GGA-PBEsol predicts that Sn (#223) has a mean density of states in a window of roughly ±0.2 eV centred on EF of 0.585 states/eV per atom. When unstrained BaWO4 (scheelite, I41/a) is measured, the highest zone-centre phonon is 926 cm⁻¹ (single crystal, 300 K, Raman scattering). r²SCAN gives scheelite-type BaWO₄ (under biaxial strain of -2% in the (001) plane) (remark: without LO-TO splitting) a maximum zone-center phonon frequency (no LO-TO splitting) of 945 cm⁻¹. HSE predicts that SrH₄O₂BrCl (#8) (remark: doubtful: it relaxed to a cell whose proportions differ from the given one's by over 8%) has a computed VBM–CBM gap of 6.1 eV. HSE predicts that Sn2Pb2S3Se (Cm) has a computed VBM–CBM gap of 0.5 eV. WC predicts that MgHg₂TeSSe (#4) (remark: doubtful: it includes the strain energy of another functional's geometry) has a ΔHf of -0.5 eV per atom. DFT-LDA gives the tantalum titanium carbide TaTi₃C₄ (#65) a computed VBM–CBM gap of 0.0 eV. GGA-PBEsol gives the silver strontium lanthanum selenide AgSr₂LaSe₄ (#10) a conduction-band effective mass of 0.47 mₑ. DFT-LDA predicts that Cs2Na2OI2 (I4/mmm) (remark: doubtful) has a hole effective mass (harmonic mean over directions) of 1.723 mₑ. r²SCAN predicts that ordered BeCd₀.₅Zn₁.₅Te₃ (#156) (+3% [11̄00]/[112̄0] shear strain) has a ΔE vs. the undeformed cell of 2.091 meV per atom and a shearing stress (τ) of 0.808 GPa. DFT-LDA predicts that ordered In₀.₆Ga₀.₄P₀.₈Sb₀.₂ (#160) has a ΔHf of -0.2 eV per atom. GGA-PBEsol predicts that VMoSi4 (C2/m) (on the lattice of TaMoSi4) has an electron-phonon coupling parameter of 0.220 and a mean free path of electrons at 300 K of 8.702 nm. r²SCAN predicts that the hafnium tin oxide Hf₃SnO₈ (#121) has a computed VBM–CBM gap of 4.5 eV. r²SCAN predicts that Cd₃SnS₂Te₂ (#156) (P = 6 GPa) has a lowest Γ-point phonon frequency excluding acoustic modes (imaginary reported as negative) of -37.87 cm⁻¹. SCAN+rVV10 predicts that intermetallic BaLa₃Pd (#221) has an atomic volume of 40 A^3/atom. WC predicts that intermetallic MoRu₂RhAl₂ (#99) has a mean density of states in a window of roughly ±0.2 eV centred on EF of 0.571 states/eV per atom. rSCAN gives the copper gallium bismuth oxide Cu₂GaBiO₆ (#146) (remark: doubtful: it includes the strain energy of another functional's geometry) a ΔHf of -1.1 eV per atom.